Computed values

- LuF3 (P-3m1), (11-20) surface, 7.7 Å film: HSE06 computed min. direct gap 8.832 eV
- monoclinic ZnMg5O6(100) slab (C2/m, #12), t_film = 6.3 Å: PBEsol computed min. direct gap 3.208 eV
- trigonal Al6As5P (P31m, #157): HSE06 computed min. direct gap 2.552 eV
- rhombohedral Si2GeSn(11-20) slab (R3m, #160), 4.1-Å-thick slab passivated with hydrogen: PBEsol computed min. direct gap 1.930 eV
- LaCuOSe (P4/nmm), (100) surface, 6.0 Å film: r2SCAN computed min. direct gap 1.258 eV [measured: bulk LaCuOSe (tetragonal, P4/nmm): band gap = 2.82 eV (direct)]
- orthorhombic Al3Ga2P2As3(100) slab (Imm2, #44), t_film = 8.0 Å: r²SCAN+D3(BJ) computed min. direct gap 1.540 eV
- orthorhombic In3PAs2(010) slab (Imm2, #44), t_film = 12.7 Å: WC computed min. direct gap 0.803 eV [measured: bulk In3PAs2 (alloy, F-43m): band gap = 0.7 eV (0 K, transmission edge and photoluminescence)]
- marcasite iron disulfide(001) slab (Pnnm, #58), t_film = 6.8 Å: HSE06 (remark: doubtful: the k-mesh, or the interpolation on it, may be too coarse) computed min. direct gap 1.613 eV